Simulation summary

Formula & Symmetry & System & Functional & Remark & Result & experimental value \\
\hline
La₅CaS₈ & #82 & neutral interstitial sulfur, 28-atom cell, from the pure elements & PET-OMat-S (machine-learned potential) & - & formation enthalpy 0.8 eV & - \\
InGa3Al2N6 & P2 & neutral N vacancy (next to 1 Al, 2 Ga and 1 In), 24-atom cell & AM05 & doubtful: the moment doesn't fit the electron count, so bands are partly filled on this k-mesh & total spin moment per cell 0.778 Bohr magnetons; maximum site-projected spin moment 0.180 Bohr magnetons & - \\
Co2TlSe2 & I4/mmm & (101) surface, 7.3 Å film & DFT (LDA) & - & net spin moment 0.0 Bohr magnetons per atom & - \\
Sr₃SiCl₂ & #71 & - & DFT-HSE06 & - & volume per atom 32 Å³ per atom & - \\
Pb₂Ag₅O₆ & #162 & - & DFT-r2SCAN & - & a-axis length 5.956 Å; lattice parameter c 6.469 Å & a = 5.941, c = 6.435 Å (diffraction) \\
Zn₇Pt₄Ba₃ & #2 & - & DFT (LDA) & - & mean density of states in a window of roughly ±0.4 eV centred on EF 0.422 states/eV per atom & - \\
Ga₂ZnO₄ & #74 & neutral missing gallium atom (4-fold site), 28-atom cell & DFT-HSE06 & - & calculated width of the largest electronic gap close to EF 1.203 eV; calculated highest occupied to lowest unoccupied eigenvalue gap 0.000 eV; total spin moment per cell 3 Bohr magnetons; maximum site-projected spin moment 0.567 Bohr magnetons & - \\
Rh₄Zr₄SbAs₃ & #215 & - & DFT-PBEsol & - & bulk modulus B 160 GPa & - \\
PdAuIn2 & P4/mmm & (110) surface, 4.7 Å film & DFT-r2SCAN & - & specific surface energy 0.6 J/m² & - \\
In₃Al₃P₂As₃Sb & #25 & - & DFT-r2SCAN & - & hole eff. mass (directional harmonic avg.) 0.304 m_0; G_VRH 36.05 GPa; aggregate Young's modulus Y (VRH) 91.65 GPa; ΔE_mix vs. Pmm2 In₆P₂As₃Sb and Pmm2 Al₆P₂As₃Sb 16.93 meV per atom; Poisson's ratio from the Hill-averaged bulk and shear moduli 0.271; Vickers hardness HV from an empirical formula 5.444 GPa & - \\
GaCuMn(112̄0) & #187 & 8.1 Å film & HSEsol & doubtful: it includes the strain energy of another functional's geometry & specific surface energy 1.4 J/m² & - \\
AgBO2 & C2/m & Si substituting for B, 1 in 8 & LAK & doubtful: a missing or small moment may come from starting with too little spin, or none & calculated highest occupied to lowest unoccupied eigenvalue gap 0.000 eV & - \\
Ac₂MgO₄(100) & #139 & 3.9 Å film & HISS & - & calculated E_gap 4.2 eV & - \\
CaAg2Ga & Pnma & (100) surface, 11.6 Å film & DFT-r2SCAN & - & electron work function 2.8 eV & - \\
SnGeBi₂Se₅ & #8 & - & rSCAN & doubtful: it includes the strain energy of another functional's geometry & ΔEf -0.3 eV per atom & - \\
CoNiW2P4 & P-3m1 & - & M11-L & - & mean density of states in a window of roughly ±0.4 eV centred on EF 0.275 states/eV per atom & - \\